BaSnS2 (P21/c): theory against experiment

Volume. Calculations give 28.4 Å³/atom with PBE+D3, 28.87 Å³/atom with r2SCAN+D3, 28.89 Å³/atom with rev-vdW-DF2, 31 Å³/atom with PET-OMat-S (machine-learned potential), 29.57 Å³/atom with PBE0, 27.98 Å³/atom with revPBE+D3, 29.64 Å³/atom with DFT-HSE06, 28.26 Å³/atom with PET-OMAD-S (machine-learned potential), 28.05 Å³/atom with DFT-PBEsol, 28.05 Å³/atom with vdW-DF-cx, 32.16 Å³/atom with revPBE, 29.66 Å³/atom with DFT-r2SCAN, 31.5 Å³/atom with SevenNet-0 (machine-learned potential) and 27.09 Å³/atom with DFT (LDA). In the lab it is 28.57 Å³/atom (diffraction).

Band gap. Calculations give 2.99 eV with GLLB-SC, 2.74 eV with an optimally tuned hybrid with spin-orbit coupling, on the r2SCAN+rVV10 structure, 1.77 eV with revPBE+D3, 2.33 eV with DFT-HSE06, 2.19 eV with HSEsol, 2.90 eV with PBE0, 1.62 eV with DFT-PBEsol, 1.62 eV with DFT-PBE, 2.25 eV with mBJ, on the r2SCAN+rVV10 structure, 3.02 eV with GLLB-SC, on the r2SCAN+rVV10 structure, 2.91 eV with QSGW with the vertex, on the r2SCAN+rVV10 structure, 1.99 eV with DFT-r2SCAN, 1.61 eV with DFT (LDA) and 6.67 eV with LC-ωPBE, on the r2SCAN+rVV10 structure. Measurements give 2.4 eV (monoclinic).

Density. Calculations give 4.48 g/cm³ with DFT-r2SCAN, 4.749 g/cm³ with DFT-PBEsol, 4.48 g/cm³ with DFT-HSE06, 4.37 g/cm³ with DFT-PBE, 4.62 g/cm³ with r2SCAN+rVV10, 4.7 g/cm³ with HSE06+D3 and 4.907 g/cm³ with DFT (LDA). In the lab it is 4.6298 g/cm³ (monoclinic, from X-ray cell) and 4.65 g/cm³ (monoclinic, calculated from X-ray cell).